## NbWAu2 (Pmmm)
DFT-r2SCAN results
volume: 17 Å³/atom

## sodium bismuth double tungstate (I-4)
DFT-PBEsol results
volume: 13 Å³/atom

## Si2GeC (Cm)
DFT-PBEsol results
energy of formation: 0.6 eV/atom

## Zr3NiO (Cmcm), -1% biaxial strain in the (001) plane
vdW-DF2 results
calculated band gap: 0.0 eV

## ordered Mg0.8Zn0.2Se (I4/m)
DFT (LDA) results
remark: doubtful
hole mass (harmonic mean over directions): 0.569 m_e

## beta-beryllium monoxide, at 5 gigapascals
Tersoff (force field) results
volume: 8 Å³/atom
expt.: BeO (P42/mnm) at ambient pressure: volume 6.97 Å³/atom (diffraction)

## NaGaO2 (I-42d), -2% biaxial strain in the (100) plane
HSE06+BSE results
refractive index at 589 nm with excitons: 1.863

## PoCl (C2/m), under biaxial strain of +0.75% in the (001) plane
r2SCAN+rVV10 results
energy relative to the unstrained cell: 0.700 meV/atom
mean in-plane stress, positive in tension: 0.485 GPa

## AgHg2GaS4 (I-42m)
r2SCAN+D3(BJ) results
energy of formation: -0.5 eV/atom

## YBiO2I2 (P4mm), +2% biaxial strain in the (001) plane
DFT (LDA) results
energy relative to the unstrained cell: 7.722 meV/atom
mean in-plane stress, positive in tension: 2.693 GPa

## Mg2Cd4S3Se3 (Cm)
DFT-PBEsol results
bulk modulus: 72 GPa

## Ti3Ni2Au3 (P-62m)
MACE-MPA-0 (machine-learned potential) results
shear modulus (Hill average): 50.92 GPa
Young's modulus (Hill average): 136.2 GPa
elastic constant C11: 241.0 GPa
elastic constant C12: 113.6 GPa
elastic constant C13: 107.9 GPa
elastic constant C33: 155.4 GPa

## FrAu2CuTe2 (C2/m)
DFT-r2SCAN results
energy of formation: -0.4 eV/atom

## zinc aluminate spinel, under uniaxial strain of -2.25% in the [111] direction
DFT-r2SCAN results
remark: without LO-TO splitting
top optical phonon: 793 cm-1
expt.: unstrained ZnAl2O4 (Fd-3m): highest zone-centre phonon 758 cm⁻¹ (single crystal, Raman)

## PbSn2ZnS4 (Cm), -3% biaxial strain in the (100) plane
DFT-r2SCAN results
volume: 25 Å³/atom

## In5AlP4As2 (P3m1), +0.8% biaxial strain in the (0001) plane
DD-RSH-CAM results
calculated smallest direct gap: 1.228 eV

## SrPt2SiAl (I-4m2)
MACE-MPA-0 (machine-learned potential) results
lowest optical phonon at the zone centre (negative if imaginary): 85.81 cm⁻¹

## WPd2 (Immm)
DFT-PBEsol results
Poisson's ratio (Hill average): 0.304
longitudinal speed of sound in a polycrystal: 5.374 km/s
transverse speed of sound in a polycrystal: 2.852 km/s
elastic Debye temperature: 388.2 K

## Re2Al (I4/mmm)
rSCAN results
density of states within about 0.2 eV of the Fermi level: 0.448 states/eV per atom
Drude plasma energy (mean over directions): 4.862 eV
Drude plasma energy (in the basal plane): 5.107 eV
Drude plasma energy (along c): 4.333 eV
resistivity times mean free path, ρλ (mean over directions): 12.02 10⁻¹⁶ Ω m²
resistivity times mean free path, ρλ (in the basal plane): 11.25 10⁻¹⁶ Ω m²

## ordered PdIn0.5Al0.5 (P4/mmm)
N12 results
remark: doubtful
mean Fermi velocity: 8.114 10⁵ m/s

## Pt5SiP (P4/mmm)
DFT-HSE06 results
volume: 15 Å³/atom

## Y2SnC (R-3m)
DFT-PBEsol results
remark: without LO-TO splitting
top optical phonon: 457 cm-1

## LaAgSi (I4_1md), under biaxial strain of -2.4% in the (001) plane
DFT-PBEsol results
lowest optical phonon at the zone centre (negative if imaginary): 79.56 cm⁻¹

## triclinic CaGe2O5, under biaxial strain of +1% in the (100) plane
rigid-ion Morse (force field) results
remark: doubtful
energy relative to the unstrained cell: 2.136 meV/atom
mean in-plane stress, positive in tension: 2.862 GPa